Q: What does HISS give for GaAl4N2As3 (space group I-4m2) (at 12 gigapascals)?
A: The calculated band gap is 0.44 eV.

Task: estimate the HLE17 result for K4NaLiB2P4 (space group Cm) (at 3 gigapascals).
Answer: onset of strong absorption (10 per μm) 2.792 eV, reflectance at 589 nm 18.49 %, refractive index at 589 nm 2.509, extinction coefficient at 589 nm 0.000, refractive index at 193 nm 1.844 and extinction coefficient at 193 nm 1.040

Q: What does DFT-PBEsol give for Fe2CuPdTe8 (space group C2/m)?
A: The net moment is 0.09 μB/atom.

Task: estimate the OFR2 result for lithium rhodate(IV) (space group Immm).
Answer: density of states within about 0.2 eV of the Fermi level 0.501 states/eV per atom

Measurements on MnRu2Sb (Fm-3m) find an ordered moment of 4.4 μB (for Mn, neutron diffraction).
Task: estimate the optB86b-vdW+SOC result for Heusler MnRu2Sb.
Answer: density of states within about 0.2 eV of the Fermi level 0.651 states/eV per atom, largest spin moment on one atom 3.409 μB and largest orbital moment on one atom, in size 0.036 μB

Q: What does DFT-PBEsol give for Mo5Ag2 (space group C2/m)?
A: The lowest optical phonon at the zone centre (negative if imaginary) is -87.85 cm⁻¹.

Experiment gives Se (hexagonal, P3121) at ambient pressure a band gap of 1.77 eV.
Task: estimate the HSEsol result for elemental selenium (space group C2/c) (at 2 gigapascals).
Answer: calculated band gap 1.01 eV

Task: estimate the DFT (r2SCAN) result for Cu2HgTiS2Se2 (space group Fmm2) (remark: doubtful).
Answer: hole mass (harmonic mean over directions) 0.561 m_e

Task: estimate the DFT (LDA) result for BaPb2Hf3O9 (space group Cmmm) (remark: doubtful: it includes the strain energy of another functional's geometry).
Answer: energy of formation -3.21 eV/atom

Task: estimate the B1WC result for ZnIn2GeN4 (space group I-42m).
Answer: calculated band gap 1.58 eV

Task: estimate the DFT-PBEsol result for La2Ni4ZnTl3 (space group P-4m2).
Answer: volume 19.8 Å³/atom

Task: estimate the rev-vdW-DF2 result for YOI (space group R-3m) (-2.4% biaxial strain in the (0001) plane).
Answer: volume 22.5 Å³/atom

Task: estimate the SevenNet-l3i5 (machine-learned potential) result for HgSnSTe (space group R3m) (remark: without LO-TO splitting).
Answer: top optical phonon 216 cm-1

Q: What does r²SCAN+D3(BJ) give for C14H10N4S4 (space group C2/m)?
A: The mean distance from the S site to its first shell of neighbours is 1.696 Å.

When C10H4N2S2 (P21/c) is measured, a = 3.908, b = 9.883, c = 12.009 Å (single crystal, 293 K, single-crystal X-ray diffraction, on the paper's own axes).
Task: estimate the r²SCAN+D3(BJ) result for C10H4N2S2 (space group P21/c) (ε_biax = +2% in the (010) plane).
Answer: lattice constant a 3.897 Å, lattice constant b 9.578 Å, lattice constant c 12.02 Å, density 1.602 g/cm³, mean distance to the nearest neighbour 1.238 Å and shortest distance from S to its first shell of neighbours 1.707 Å

Q: What does DFT (r2SCAN) give for WNi7 (space group P-6m2)?
A: The energy of formation is 0.04 eV/atom.

Task: estimate the DFT (r2SCAN) result for NaZnF3 (space group R3c).
Answer: mean electron mass 0.50 m_e

Q: What does DFT-PBEsol give for Rb2MnI4 (space group I4/mmm) (remark: not the ground state)?
A: The bulk modulus is 15 GPa.

Q: What does DFT (r2SCAN) give for LaSn2TaO6 (space group Fm-3m)?
A: The density is 6.815 g/cm³, the mean distance to the nearest neighbour is 2.226 Å, the lattice constant a is 8.603 Å and the mean distance from the La site to its 6 nearest neighbours is 2.324 Å.

Task: estimate the PBEsol+D3 result for CsK2Au3Sb2 (space group R-3m).
Answer: hole mass (harmonic mean over directions) 0.201 m_e

Task: estimate the HSE12s result for Ta7Pd6 (space group R-3m) (fixed Ta7Ni6 cell).
Answer: density of states within about 0.4 eV of the Fermi level 0.633 states/eV per atom

Task: estimate the SCAN+rVV10 result for CsK5As2 (space group P3m1).
Answer: energy of formation -0.42 eV/atom

Q: What does DFT (r2SCAN) give for Bi2TeO6 (space group Aea2) (remark: doubtful: two programs disagree under PBEsol)?
A: The calculated band gap is 1.97 eV.

Measurements on unstrained VPt3 (phase not stated) find an ordered moment of 1 μB (for V, 1.7 K, atomically ordered).
Q: What does DFT-PBEsol give for VPt3 (space group Pm-3m) (ε_biax = +3% in the (001) plane)?
A: The density of states within about 0.2 eV of the Fermi level is 1.111 states/eV per atom, the spin polarisation near the Fermi level is 74.12 %, the largest spin moment on one atom is 1.396 μB and the mean in-plane stress, positive in tension is 9.355 GPa.